Pb2Hg3SSe4 [R3m] / DFT-LDA / hole effective mass m_h* harmonically averaged over directions: 0.612 m_0
tetragonal cesium indium fluoride Cs2InF5 [P4/mmm], -1.5% biaxial strain in the (001) plane / GAM / strain-induced change in total energy: 1.491 meV atom⁻¹ / mean biaxial stress (tension positive): -0.498 GPa
orthorhombic Hf2Ir3Ni3 intermetallic [Pmmm], -0.75% biaxial strain in the (010) plane / DFT-LDA / DOS within ~0.2 eV of E_F: 0.854 states/eV per atom
fergusonite YNbO4 / HISS / calculated min. direct gap: 6.292 eV / hole effective mass m_h* harmonically averaged over directions: 1.657 m_0; vs lab value: optical gap 4.4 eV (at an unstated temperature, from Tauc plots of transmittance, on a single crystal)
PtCoGeSi [P4mm], on the lattice of PtTiGeSi / MVS (remark: doubtful) / DOS within ~0.2 eV of E_F: 0.651 states/eV per atom / spin polarisation near the Fermi level: -70.08 %
orthorhombic CCl2F3I [Cmce] / HSE06+D3 / calculated band gap E_g: 3.53 eV
beta-GaSe [P6_3/mmc], -1% uniaxial strain along [11-20] / MACE-MPA-0+D3(BJ) (machine-learned potential) / strain-induced change in total energy: 0.643 meV atom⁻¹ / uniaxial stress (+ tensile, − compressive): -0.844 GPa
Cd5ZnS5Se [Cm] / r²SCAN / hole effective mass m_h* harmonically averaged over directions: 0.418 m_0
monoclinic SiH2F2 [C2/c] / rev-vdW-DF2 / formation energy: -1.57 eV/atom
LaNi4Co [Cmmm] / v2-sregTM / DOS within ~0.2 eV of E_F: 0.798 states/eV per atom / spin polarisation near the Fermi level: -56.11 % / largest atomic spin magnetic moment: 1.612 μ_B
n-butane (C4H10), at 3 GPa / HSE06+D3 (remark: doubtful) / hole effective mass m_h* harmonically averaged over directions: 4.978 m_0
monoclinic ordered RuAs1.5P0.5 [Pm] / DFT-LDA / hole effective mass m_h* harmonically averaged over directions: 0.262 m_0
MnFe3Ni8 [Fmmm] / WC (remark: doubtful: it includes the strain energy of another functional's geometry) / formation energy: -0.05 eV/atom
tetragonal yttrium platinum germanide YPt3Ge [P4mm] / HSE12s / calculated band gap E_g: 0.00 eV
tetragonal CsRbK2Ca4As4 [I4mm] / r²SCAN / cell volume per atom: 34.9 A^3/atom
W2CoPd2Si4 [P3m1] / DFT-LDA / DOS within ~0.2 eV of E_F: 0.592 states/eV per atom
tetragonal V2Mn4GeSi [P4/mmm] / r²SCAN / DOS within ~0.2 eV of E_F: 0.830 states/eV per atom / G_Hill: 128.2 GPa / E_VRH: 329.0 GPa / elastic stiffness c11: 412.9 GPa / elastic stiffness c12: 159.2 GPa / elastic stiffness c13: 168.3 GPa
tetragonal USbTe [I4/mmm] / PET-OMat-S (machine-learned potential) / elastic stiffness c44: 31.32 GPa / Poisson's ratio ν_H in the Hill approximation: 0.289 / isotropic aggregate V_P: 3.208 km/s / aggregate shear-wave velocity V_S: 1.748 km/s / Debye temperature from elastic constants: 190.8 K
BaMg2Cu3 [P4/mmm] / GGA-PBEsol / formation energy: 0.07 eV/atom
orthorhombic lanthanum indium mercury telluride LaInHgTe3 [Cmcm] / WC / cell volume per atom: 32.5 A^3/atom
orthorhombic zirconium silicide ZrSi [Cmmm], on the lattice of TaSi / optB88-vdW / DOS within ~0.2 eV of E_F: 0.480 states/eV per atom / avg. Fermi velocity v_F: 4.682 10⁵ m/s
tetragonal cadmium tin selenide CdSn4Se5 [I4/m], at 3 GPa / N12 / cell volume per atom: 24.7 A^3/atom
monoclinic rubidium lanthanum bismuth sulfide Rb2LaBiS4 [P2/m], at 1 GPa / r²SCAN / cell volume per atom: 29.2 A^3/atom
In6GaN7 [R3] / GGA-PBEsol / cell volume per atom: 14.8 A^3/atom
monoclinic MgCd2Zn6 intermetallic [C2/m] / GGA-PBEsol / DOS within ~0.2 eV of E_F: 0.248 states/eV per atom
orthorhombic Fe3Pd3Mn2 intermetallic [Pmmm], +0.8% biaxial strain in the (001) plane / r²SCAN (remark: not the ground state) / cell volume per atom: 14.2 A^3/atom
monoclinic lanthanum hafnium oxide La2Hf2O7 [P2_1] / r²SCAN / average of the 6 shortest interatomic distances from the Hf site: 2.089 Å
NiAs-type MgSe [P6_3/mmc] / HSE / cell volume per atom: 20.4 A^3/atom
rhombohedral Nb7Ni intermetallic [R-3m] / GGA-PBEsol / K_0: 185 GPa
orthorhombic Zr2CrMnFe2 intermetallic [Cmcm] / r²SCAN (remark: doubtful) / K_0: 102 GPa
rhombohedral LiFeHfZrO6 [R3] / HSE06+BSE / binding energy E_b of the lowest-energy direct exciton: 1.017 eV / E_opt (first bright exciton): 3.715 eV / index of refraction n at a wavelength of 589 nm accounting for electron-hole attraction: 2.127
trigonal La2STeH2 [P-3m1], +2% uniaxial strain along [1-100] / MVS / hole effective mass m_h* harmonically averaged over directions: 0.762 m_0